Simulation summary

formula; symmetry; system; method; remark; result; experimental value
hexagonal CaPdP; P63/mmc, #194; -; r2SCAN+SOC; -; volume 20 Å³ per atom; -
tetragonal Pd5AlGe; P4/mmm, #123; -; PBEsol; -; computed band gap 0.0 eV; -
trigonal Al3B3As4Sb2; P3m1, #156; -; TM; -; computed band gap 0.0 eV; -
monoclinic NaAlSe2; C2, #5; ε_[010] = +2.4%, uniaxial; LMBJ; doubtful: the run may have ended in a false, metastable or unconverged electronic or spin state; computed band gap 4.9 eV; -
tetragonal CuO; P42/mmc, #131; -; PBEsol; -; volume 11 Å³ per atom; CuO (C2/c): volume = 10.11 Å³/atom (diffraction)
BaPH; R3m; -; PBEsol; -; "elastic constant C13 23.75 GPa; elastic constant C33 46.76 GPa; elastic constant C44 26.49 GPa; Poisson's ratio (Hill average) 0.269; longitudinal speed of sound in a polycrystal 3.938 km/s; transverse speed of sound in a polycrystal 2.213 km/s"; -
monoclinic In3AlGaSb5; Cm, #8; -; PET-MAD-S 1.6+D3(BJ) (machine-learned potential); -; bulk modulus 46 GPa; -
tetragonal Na2GeMoN4; I-4, #82; ε_[001] = -0.8%, uniaxial; r2SCAN; -; "energy relative to the unstrained cell 0.154 meV/atom; uniaxial stress, positive in tension -0.433 GPa"; -
CuNiP; P4/nmm; -; r2SCAN; -; formation energy -0.3 eV per atom; -
Hf2TaSe4Te2; P3m1; -0.5% uniaxial strain along [1-100]; HSEsol+SOC; -; density of states within about 0.2 eV of the Fermi level 0.304 states/eV per atom; -
tetragonal SnGeSi6; P-42m, #111; biaxial ε∥ = +2.4%, (001) plane; PBEsol on HSE06 bands + SOC; doubtful; "hole mobility at 300 K (mean over directions) 3523 cm²/(V s); hole mobility at 300 K (in the strained plane, on average) 2610 cm²/(V s); hole mobility at 300 K (normal to the strained plane) 5350 cm²/(V s)"; -
rhombohedral La2ZnAl3; R-3m, #166; -; PET-MAD-S 1.6 (machine-learned potential); -; formation energy -0.5 eV per atom; -
TiCr5; C2/m; -2.4% biaxial strain in the (010) plane, other dimensions held; LDA; -; density of states within about 0.2 eV of the Fermi level 0.634 states/eV per atom; -
cubic BeZn3Se4; P-43m, #215; -; HSE06; -; computed band gap 3.0 eV; -
monoclinic In4SnO8; C2/m, #12; ε_[001] = -2.4%, uniaxial; r2SCAN; without LO-TO splitting; highest zone-center phonon 724 cm⁻¹; -
rutile VO2; P42/mnm; -; PBEsol+U; -; "density of states within about 0.2 eV of the Fermi level 0.098 states/eV per atom; spin polarisation near the Fermi level 100 %; largest spin moment on one atom 1.022 μB"; -
orthorhombic CdMgS2; Pmn21, #31; ε_[001] = -1.2%, uniaxial; PBEsol; -; computed band gap 1.9 eV; -
monoclinic TiNbCo10; C2/m, #12; -; r2SCAN+rVV10; doubtful: it includes the strain energy of another functional's geometry; formation energy -0.1 eV per atom; -
CdZn3SeS2Te; Cm; -; PET-OMAD-S (machine-learned potential); -; "transverse speed of sound in a polycrystal 2.166 km/s; elastic Debye temperature 252.3 K"; -
rhombohedral LuGaO3; R32, #155; -; r2SCAN+D3(BJ)-ATM; -; volume 12 Å³ per atom; -
rhombohedral SrZn3; R-3m, #166; -; r2SCAN; -; formation energy -0.2 eV per atom; -
hexagonal Ti2S; P63/mmc, #194; -; HSE06; without LO-TO splitting; highest zone-center phonon 372 cm⁻¹; -
cubic Au2In; Fd-3m, #227; -; PBEsol; -; volume 20 Å³ per atom; -
tetragonal LaTi2In3; P4/mmm, #123; -; r2SCAN; -; magnetic moment 0.3 μB per atom; -
Ba2SrAs2; P-3m1; +0.75% biaxial strain in the (0001) plane; r2SCAN; without LO-TO splitting; highest zone-center phonon 140 cm⁻¹; -
rhombohedral In4NPAs2; R3m, #160; ε_[1-100] = -1%, uniaxial; r2SCAN; -; mean transverse strain 0.315 %; -
Heusler TiRu2Al; -; -; MS2; -; density of states within about 0.4 eV of the Fermi level 0.801 states/eV per atom; -
monoclinic Ba2N2Te; C2/m, #12; -; HSE06; -; "density of states within about 0.2 eV of the Fermi level 0.393 states/eV per atom; shear modulus (Hill average) 18.15 GPa; Young's modulus (Hill average) 46.83 GPa; Poisson's ratio (Hill average) 0.290; longitudinal speed of sound in a polycrystal 3.465 km/s; transverse speed of sound in a polycrystal 1.884 km/s"; -
K2MgSnTe4; I-42m; -; r2SCAN; -; hole mass (harmonic mean over directions) 0.654 m_e; -
monoclinic Cu2NiSiO4; P2/m, #10; ε_[001] = +0.8%, uniaxial; PBEsol; -; computed band gap 0.7 eV; -
cubic MgScPtAu; F-43m, #216; -; r2SCAN; -; "density 10.95 g/cm³; mean distance to the nearest neighbour 2.833 Å; lattice constant a 6.542 Å; mean distance from the Au site to its 8 nearest neighbours 2.833 Å"; -
tetragonal CaAg3Ga; I4mm, #107; at the lattice parameters of SrAg3Ga; r2SCAN; -; resistivity times mean free path, ρλ (along c) 25.07 10⁻¹⁶ Ω m²; -